According to rev-vdW-DF2, LiAuTaCl6 [R3] (-2% uniaxial strain along [1-100]) has an energy difference ΔE with respect to the unstrained lattice of 0.783 meV atom⁻¹ and a tension-positive uniaxial stress of -0.532 GPa.
As measured, ZrAl3 (I4/mmm) has a band gap of 0 eV (tetragonal, a metal, no gap). According to optB86b-vdW, D023 ZrAl3 [I4/mmm] has a computed energy gap of 0.0 eV.
At the rev-vdW-DF2 level, the manganese nickel tin sulfide MnNi₂SnS₆ [#8] ((001) in-plane biaxial strain of -1.5%) shows an atomic volume of 17 Å3/atom.
According to PBEsol, a nanosheet of As₂Se₃ (+1.2% uniaxial strain along the shortest lattice vector) has an E_vac − E_CBM of 4.6 eV.
At the B3LYP level, InGa₂BN₄ [#156] shows a computed min. direct gap of 2.484 eV.
According to HSE06, the chromium sulfide CrS [#194] (remark: not the ground state) has a computed energy gap of 0.0 eV.
According to PBE, NiCu7 [Cmmm] (at 12 GPa) has a density of electronic states g(E) within roughly 0.2 eV on either side of the Fermi level of 0.361 states/eV per atom.
Experimentally, K2Se (Fm-3m) has a volume of 37.69 Å³/atom (diffraction). According to PET-OMAD-S+D3(BJ) (machine-learned potential), antifluorite K₂Se has an atomic volume of 35 Å3/atom.
At the PET-OMat-S (machine-learned potential) level, the scandium aluminum nitride Sc₅Al₃N₈ [#6] ((001) in-plane biaxial strain of -1.6%) shows an energy difference ΔE with respect to the unstrained lattice of 8.589 meV atom⁻¹ and a mean biaxial stress (tension positive) of -8.522 GPa.
According to PBE, Hg₂SeTe [#166] (1.5 GPa) has a density of electronic states g(E) within roughly 0.2 eV on either side of the Fermi level of 0.581 states/eV per atom and a mean magnitude of the group velocity on the Fermi surface of 6.347 10⁵ m/s.
At the r2SCAN+rVV10 level, CuInAsCl [R3m] shows a density of electronic states g(E) within roughly 0.2 eV on either side of the Fermi level of 0.338 states/eV per atom.
At the PBEsol level, intermetallic ZrCd₂ [#139] ((001) in-plane biaxial strain of +3%) shows a unit-cell edge length a of 3.212 Å, a c-axis length of 12.18 Å, a density of 8.355 g/cm^3, a mean NN distance of 3.022 Å, a shortest Zr–neighbor distance in the first coordination shell of 3.071 Å and a largest Zr–ligand distance in the first coordination shell of 3.212 Å.